We ran PBEsol on Ag2CuSiSe4 in I-42m and found that its V/N is 23 A^3/atom.
We ran rev-vdW-DF2 on Mg3Sn2ZnO6 in P4mm (at 4.5 GPa) and found that its V/N is 14 A^3/atom.
When Zn2Hg2SSe3 in P3m1 ((0001) in-plane biaxial strain of +2.4%) is calculated with r2SCAN, the V/N is 26 A^3/atom.
When Sc4FeAl3 in P4/mmm ((001) in-plane biaxial strain of +2.4%) is calculated with PBEsol, the V/N is 18 A^3/atom.
We ran MACE-MPA-0 (machine-learned potential) on MnZnGa4O8 in F-43m and found that its V/N is 11 A^3/atom.
We ran HSE06+D3 on GeBr4 in I-42m (at 4.5 GPa) and found that its V/N is 27 A^3/atom. In experiments on GeBr4 (P21/c) at ambient pressure, the volume is 34.68 Å³/atom (93 K, diffraction).
We ran MACE-MPA-0 (machine-learned potential) on Zr2VAg in P4/mmm and found that its V/N is 19 A^3/atom.
When CO2 in P42/mnm (at 1 GPa) is calculated with LDA, the V/N is 12 A^3/atom. In experiments on CO2 (Pa-3) at ambient pressure, the volume is 14.82 Å³/atom (150 K, diffraction).
When NiZn2Cu5 in Pmmm is calculated with PET-OMat-S (machine-learned potential), the V/N is 12 A^3/atom.
When ZrTi3N4 in Cmmm is calculated with MACE-MPA-0 (machine-learned potential), the V/N is 10 A^3/atom.
We ran SCAN on rutile WO2 in P42/mnm and found that its V/N is 11 A^3/atom. As measured, WO2 (P21/c) has a volume of 11.09 Å³/atom (diffraction).
When TaIrCo4 in F-43m ((001) in-plane biaxial strain of -0.75%) is calculated with r2SCAN (remark: doubtful), the V/N is 12 A^3/atom.
When Ti4CrMoCo2 in P4/mmm is calculated with PBEsol, the V/N is 14 A^3/atom.
We ran rev-vdW-DF2 on SnHfMoS6 in P3m1 (at 2 GPa) and found that its V/N is 20 A^3/atom.
We ran PET-OMat-S (machine-learned potential) on Zr2WCo3AlGe2 in Pm and found that its V/N is 15 A^3/atom.
When Pd6BiAs in R-3m (uniaxially strained by +1.5% along [0001]) is calculated with PBEsol, the V/N is 16 A^3/atom.
When Lu4FeZn3 in P4/mmm is calculated with r2SCAN, the V/N is 20 A^3/atom.
When SnPbSSe in Pmmn is calculated with PET-OMat-S (machine-learned potential), the V/N is 28 A^3/atom.
When Ag2CdZn3Ga2S8 in P1 (at 4 GPa) is calculated with HSE06, the V/N is 20 A^3/atom.
When WSTe in F-43m is calculated with SevenNet-0 (machine-learned potential), the V/N is 24 A^3/atom.
When YbI2 in Pnnm is calculated with MS2, the V/N is 40 A^3/atom.
When SnBr2I2 in C2/c is calculated with r2SCAN+D3(BJ), the V/N is 41 A^3/atom.
We ran non-SCC DFTB (tight binding) on SiO2 in I41/amd (uniaxially strained by +0.5% along [100]) and found that its V/N is 19 A^3/atom. Measurements on unstrained SiO2 (P3121) find a volume of 12.58 Å³/atom (diffraction).
When Ca3AsBrCl2 in P4/mmm is calculated with PBEsol, the V/N is 27 A^3/atom.
We ran GAM on MgPd5In2 in I4/mmm and found that its V/N is 17 A^3/atom.
When MgCd6S7 in R3m ((0001) in-plane biaxial strain of -0.75%) is calculated with HSE06, the V/N is 25 A^3/atom.
When SnPt4S10 in C2/m (at 1.5 GPa) is calculated with rev-vdW-DF2, the V/N is 19 A^3/atom.
We ran N12 on Ti3NbC2N2 in R-3m and found that its V/N is 10 A^3/atom.
We ran PBEsol on CoNi2PdGe4 in Pm and found that its V/N is 14 A^3/atom.
When ScNb2O6 in P21 (uniaxially strained by -1% along [100]) is calculated with PET-OMat-S (machine-learned potential), the V/N is 12 A^3/atom.
When RbCuC2 in P42/mmc is calculated with r2SCAN, the V/N is 25 A^3/atom. When it is measured, the volume is 25.13 Å³/atom (diffraction).
When YPd2Ge2 in P4/nmm is calculated with SOGGA11, the V/N is 19 A^3/atom.